Simulation summary

## TiNbInB2 [No. 156], spin-unpolarized
DFT (PBE) results
atomic volume: 13.4 Å³/atom

## MgSnN2 [I41/amd]
HSE06 hybrid DFT results
calculated smallest valence-to-conduction band separation at the same k-point: 3.09 eV
experimental value: MgSnN2 (alloy, Fm-3m): band gap = 2.3 eV

## C14 Laves phase Li2Ca [No. 194]
r2SCAN meta-GGA results
atomic volume: 28.4 Å³/atom
experimental value: volume = 28.97 Å³/atom (diffraction)

## Li5Tm3Mg2N6 [No. 164]
r2SCAN meta-GGA results
remark: 4f moments left out
magnetization M: 0.00 Bohr magnetons per atom